Formula  Space group  System  Functional  Remark  Result  experiment
1T-HfS2  P-3m1  sheet, 5 layers  PBE+D3(BJ)  -  valence band maximum below the vacuum level 6.2 eV  -
Ga3AlN4  Pm, monoclinic  -  PBE  -  K_0 178 GPa  -
HfWN2  P-6m2, hexagonal  carbon atom occupying a nitrogen lattice site (C_N), 1/18 substitution  PBEsol  -  unit-cell parameter a 2.948 Å; c-axis length 5.650 Å; average distance from the dopant site to its 6 nearest neighbors 2.203 Å; relative change in volume per atom 0.116 %  -
NaLaZn4P4  P2/m, monoclinic  -  PBEsol  -  hole effective mass m_h* harmonically averaged over directions 0.281 m0  -
Sn3CSi8  Cm, monoclinic  -  PBEsol  -  average distance from Sn to its 4 nearest neighbors 2.576 Å; average distance from C to its 4 nearest neighbors 2.019 Å  -
PtCuAl4  I422, tetragonal  neutral copper-on-aluminum antisite defect (Cu_Al), cell size N_atoms = 24  r²SCAN  -  average displacement of first-nearest-neighbor atoms away from the defect site -0.024 Å; displacement d_max of the most displaced host atom 0.155 Å  -
MnFeNi2  P4mm, tetragonal  (110) face, 5.2-Å-thick slab  PBE  doubtful  largest local spin magnetic moment μ_spin 3.784 μ_B  -
InGaAl2O6  Cm, monoclinic  neutral oxygen vacancy (V_O) (next to 3 Al), relative to the pure elements, supercell of 30 atoms  PBE  doubtful: it includes the strain energy of another functional's geometry  formation energy E_f 6.2 eV  -
pyrite cobalt disulfide  -  selenium atom occupying a sulfur lattice site (Se_S), 12.5% Se doping  AM05  -  electronic DOS in a window of about ±0.4 eV centered on the Fermi energy 0.737 states/eV per atom; near-E_F spin polarization 2.24 %; largest local spin magnetic moment μ_spin 0.253 μ_B  -
In8PAs7  R3  neutral As-on-In antisite (site 1 of 4), 32-atom cell  TPSS  -  theoretical HOMO-LUMO energy gap ΔE_HL 0.146 eV  -
Sc2AlGaO6  R3, rhombohedral  -  SevenNet-0+D3(BJ) (machine-learned potential)  -  atomic volume 10 Å^3/atom  -
MoSi3C4  P3m1, trigonal  -  PBEsol  doubtful: the average over energy may be far from the value at the Fermi level itself, and can even change the other way  electronic DOS in a window of about ±0.4 eV centered on the Fermi energy 0.234 states/eV per atom  -
ferroelectric orthorhombic zirconia  -  (100) face, 10.5-Å-thick slab  HSE06@PBE  -  valence band maximum below the vacuum level 8.5 eV  -
Fe2CoNi  I4/mmm, tetragonal  (100) face, 7.3-Å-thick slab  PBE  -  electronic DOS in a window of about ±0.2 eV centered on the Fermi energy 1.200 states/eV per atom; near-E_F spin polarization -71.19 %; largest local spin magnetic moment μ_spin 2.966 μ_B  -
B2 FeRh  Pm-3m  (110) surface, 12.6 Å film  PBEsol  -  E_vac − E_F 4.9 eV  -
IrPd  P4/mmm  -  PBE  -  product of resistivity and electron mean free path along the c direction 4.898 10⁻¹⁶ Ω m²; alloy formation energy referenced to the Fm-3m phases of palladium and iridium 187.5 meV atom⁻¹  -
Cd3HgTe4  Cm, monoclinic  -  PBEsol  -  formation energy -0.3 eV/atom  -
titanium dioxide-II  -  (001) face, 4.9-Å-thick slab  LDA+U  -  valence band maximum below the vacuum level 7.1 eV  TiO2 (P42/mnm): ionisation energy = 7.57 eV (single crystal, (001) face, UPS work function plus XPS valence-band edge)
Pt2GeSi  Pmma, orthorhombic  -  PET-OMAD-S (machine-learned potential)  -  formation energy -0.5 eV/atom  -
PdSeS  Pca21, orthorhombic  (100) face, 5.8-Å-thick slab  PBE  -  surface energy 0.2 J/m2  -
IrPtGeSi  Pm, monoclinic  aluminum atom occupying a silicon lattice site (Al_Si) (next to 2 Ge, 2 Ir and 4 Pt), 25% Al doping  PBEsol  -  electronic DOS in a window of about ±0.4 eV centered on the Fermi energy 0.235 states/eV per atom  -
ZrTi4N5  I4/m, tetragonal  (001) face, 4.3-Å-thick slab  PBE  doubtful: it includes the strain energy of another functional's geometry  surface energy 1.2 J/m2  -
TaNb2N3  P-6m2  neutral N vacancy (next to 6 Nb), 24-atom cell, from the pure elements  PBEsol  -  formation energy E_f 4.9 eV  -
SnSTe  P3m1, trigonal  gallium atom occupying a tin lattice site (Ga_Sn) (site 2 of 4), 25% Ga doping  r2SCAN+D3(BJ)  -  electronic DOS in a window of about ±0.4 eV centered on the Fermi energy 0.316 states/eV per atom  -
Hf3ZrS4Se4  P3m1, trigonal  -  HSE06@PBE  -  theoretical direct band gap 1.449 eV  -
VCoCr2Cl12  -  2D form  PBEsol  -  largest local spin magnetic moment μ_spin 2.826 μ_B  -
hafnium ditelluride  P-3m1, trigonal  2D form, thickness of 3 layers  PBE+D3(BJ)  -  cleaving energy 0.5 J/m2  -
Ge2Sc2Te5  P-3m1, trigonal  -  rVV10  -  atomic volume 30 Å^3/atom  -
α-Sn  Fd-3m  (111) surface, 3.8 Å film, hydrogen-capped  revPBE+D3(BJ)  -  conduction band minimum below the vacuum level 4.1 eV  -
K2SnTe3  Cmce, orthorhombic  (001) face, 13.3-Å-thick slab  PBE  -  conduction band minimum below the vacuum level 4.0 eV  -
Hf2WTi2C5  R3m, rhombohedral  boron atom occupying a carbon lattice site (B_C) (site 1 of 5), 20% B doping  r2SCAN+rVV10  -  electronic DOS in a window of about ±0.4 eV centered on the Fermi energy 0.285 states/eV per atom  -
IrAgTe4  P21/c, monoclinic  -  PET-MAD-S 1.6 (machine-learned potential)  -  G_H 25.34 GPa; E_Hill 66.97 GPa  -